DFT results

Crystal	Space group	System	Theory	Remark	Result	measured
GeHf4N2P	P-6m2	(11-20)-oriented surface, 4.9 Å slab	GGA-PBEsol	-	density of states within about 0.2 eV of the Fermi level 0.373 states/eV per atom	-
Ga2LaNi2Sc	P-3m1	(10-10)-oriented surface, 11.0 Å slab	GGA-PBEsol	-	density of states within about 0.2 eV of the Fermi level 0.849 states/eV per atom	-
Ga2Ge4La3	C2/m	-	HISS	-	density of states within about 0.2 eV of the Fermi level 0.327 states/eV per atom	-
AlCuW	P3_112	(0001)-oriented surface, 6.4 Å slab	r²SCAN	-	density of states within about 0.2 eV of the Fermi level 0.652 states/eV per atom	-
Au2Cu3In	P-62m	(10-10) surface, 4.2 Å film	optPBE-vdW	doubtful	density of states within about 0.2 eV of the Fermi level 0.258 states/eV per atom	-
LaCo2Ga5	Immm	(100) surface, 9.9 Å film	DFT-LDA	-	density of states within about 0.2 eV of the Fermi level 0.660 states/eV per atom	-
ordered IrIn0.5Ga0.5	P4/mmm	(110)-oriented surface, 6.3 Å slab	HSE	-	density of states within about 0.2 eV of the Fermi level 0.511 states/eV per atom	-
Ag2As2CaLi2	R-3m	-	GGA-PBEsol	-	density of states within about 0.2 eV of the Fermi level 0.136 states/eV per atom	-
Ni2PdSc3	P4/mmm	-	rMS-RPBEl	-	density of states within about 0.2 eV of the Fermi level 0.598 states/eV per atom	-
Pt5Ru	P4/mmm	(110)-oriented surface, 7.7 Å slab	HSE	-	density of states within about 0.2 eV of the Fermi level 0.899 states/eV per atom	-
BaBi2Mn2	I4/mmm	-	HSEsol	not the ground state	density of states within about 0.2 eV of the Fermi level 0.312 states/eV per atom; spin polarisation near the Fermi level -17.89 %; largest spin moment on one atom 4.501 μB	ordered moment 3.83 μB (ThCr2Si2-type, single crystal, for Mn, 4 K, single-crystal neutron diffraction)
Rh6Ta7	R-3m	(10-11)-oriented surface, 8.8 Å slab	MVS	-	density of states within about 0.2 eV of the Fermi level 1.029 states/eV per atom	-
CrGa2Ir	Fm-3m	(110)-oriented surface, 8.5 Å slab	r²SCAN	-	density of states within about 0.2 eV of the Fermi level 0.358 states/eV per atom; spin polarisation near the Fermi level 1.75 %; largest spin moment on one atom 3.597 μB	-
CuRhSi2Zr	I-4m2	(100)-oriented surface, 3.7 Å slab	r2SCAN+SOC	-	density of states within about 0.2 eV of the Fermi level 0.608 states/eV per atom	-
Ni6Zn2Ge	P-62m	-	GGA-PBEsol	-	density of states within about 0.2 eV of the Fermi level 0.748 states/eV per atom; shear modulus (Hill average) 67.13 GPa; Young's modulus (Hill average) 180.2 GPa; elastic constant C11 302.1 GPa; elastic constant C12 168.1 GPa; elastic constant C13 124.3 GPa	-
Co4Ni	Immm	(010) surface, 3.5 Å film	r²SCAN	-	density of states within about 0.2 eV of the Fermi level 0.842 states/eV per atom; spin polarisation near the Fermi level -64.85 %; largest spin moment on one atom 1.940 μB	-
AlLa2Si	P2_1/m	(100)-oriented surface, 17.5 Å slab	r2SCAN+D4	-	density of states within about 0.2 eV of the Fermi level 1.016 states/eV per atom	-
As2CsRu2	I4/mmm	(101)-oriented surface, 3.9 Å slab	r2SCAN+D3(BJ)-ATM	doubtful	density of states within about 0.2 eV of the Fermi level 0.853 states/eV per atom	-
Sc3Rh4Zn	R-3m	(10-10) surface, 6.4 Å film	AM05	-	density of states within about 0.2 eV of the Fermi level 0.475 states/eV per atom	-
AlRu3Ta2	P4/mmm	(110)-oriented surface, 8.8 Å slab	GGA-PBEsol	doubtful	density of states within about 0.2 eV of the Fermi level 0.485 states/eV per atom	-
PdAgZnIn	F-43m	(110) surface, 9.0 Å film	r²SCAN	-	density of states within about 0.2 eV of the Fermi level 0.334 states/eV per atom	-
LaAuIn	-	(001) film, about 12 Å thick (on the ordered crystal's own axes), with Sr for the outermost La	PBEsol+D4	-	density of states within about 0.2 eV of the Fermi level 0.737 states/eV per atom	-
MoTa	Pmmm	-	GGA-PBEsol	-	density of states within about 0.2 eV of the Fermi level 0.617 states/eV per atom	-
BPt4	R-3m	(0001)-oriented surface, 21.0 Å slab	HSE	-	density of states within about 0.2 eV of the Fermi level 0.507 states/eV per atom	-
BPt2	-	(10-11)-oriented slab, around 10 angstroms thick, outermost platinum swapped out for gold	WC	-	density of states within about 0.2 eV of the Fermi level 0.291 states/eV per atom	-
Al2Y3Zn	P-3m1	(10-10)-oriented surface, 4.4 Å slab	rMGGAC	-	density of states within about 0.2 eV of the Fermi level 0.742 states/eV per atom	-
CMo2	P-31m	(10-10)-oriented surface, 18.0 Å slab	r²SCAN	-	density of states within about 0.2 eV of the Fermi level 0.699 states/eV per atom	-
Fe2Pd5Pt2	C2/m	(010)-oriented surface, 7.6 Å slab	HSE	doubtful: the cells may be in different spin or electronic states, so their differences needn't come from the stated change	density of states within about 0.2 eV of the Fermi level 0.352 states/eV per atom; spin polarisation near the Fermi level -38.61 %; largest spin moment on one atom 3.807 μB	-
MoNi4	I4/m	(100) surface, 5.7 Å film	HSE	-	density of states within about 0.2 eV of the Fermi level 0.688 states/eV per atom	-
AgCaSr	I4mm	-	PBEsol+D3(BJ)	-	density of states within about 0.2 eV of the Fermi level 0.886 states/eV per atom; mean Fermi velocity 4.121 10⁵ m/s	-
BaIr2As2	I4/mmm	(100) surface, 4.0 Å film	r2SCAN+rVV10+SOC	-	density of states within about 0.2 eV of the Fermi level 0.881 states/eV per atom	-
Mo2Ti3	R-3m	-	HSE12s	-	density of states within about 0.2 eV of the Fermi level 0.827 states/eV per atom	-